DFT results

Mg$_{4}$La$_{3}$ (I4/mmm) by DFT (r2SCAN) -> a-axis length 3.497 Å, unit-cell parameter c 33.67 Å
YNi$_{3}$Ga$_{2}$ (P6/mmm) by DFT (r2SCAN) -> a-axis length 8.859 Å, unit-cell parameter c 3.884 Å [experiment: a = 8.7, c = 4.115 Å (diffraction)]
MgLa$_{3}$Bi$_{5}$ (P6$_{3}$/mcm), substitutional cadmium on the magnesium site (Cd$_\text{Mg}$), 1/4 substitution by DFT (PBEsol) -> a-axis length 9.714 Å, unit-cell parameter c 6.509 Å, average distance from the dopant site to its 8 nearest neighbors 3.140 Å, relative change in mean atomic volume 0.206 %
tetragonal PbTiO3 (P4mm), Mn substituting for Ti, 1 in 8 by DFT (r2SCAN) -> a-axis length 3.853 Å, unit-cell parameter c 4.331 Å, average distance from the dopant site to its 5 nearest neighbors 1.883 Å, relative change in mean atomic volume -2.924 %
As$_{2}$SSe$_{2}$ (C2/m), substitutional tellurium on the selenium site (Te$_\text{Se}$) (3-fold site), 1/12 substitution by HSE06+D3 -> a-axis length 13.98 Å, cell parameter along the b axis 3.657 Å, unit-cell parameter c 9.548 Å, average distance from the dopant site to its 3 nearest neighbors 2.760 Å, relative change in mean atomic volume 0.927 %
FePt$_{2}$ (I4$_{1}$/amd) by DFT (r2SCAN) -> a-axis length 3.860 Å, unit-cell parameter c 23.27 Å, ρ 17.09 g/cm³, nearest-neighbor distance averaged over all atoms 2.707 Å, separation of the closest pair of atoms 2.693 Å
CrRh (P4/mmm) by DFT (r2SCAN) -> a-axis length 2.627 Å, unit-cell parameter c 3.653 Å
WPt$_{5}$ (Cmmm) by DFT (r2SCAN) -> a-axis length 3.919 Å, cell parameter along the b axis 11.78 Å, unit-cell parameter c 3.982 Å, ρ 20.94 g/cm³, nearest-neighbor distance averaged over all atoms 2.717 Å, separation of the closest pair of atoms 2.699 Å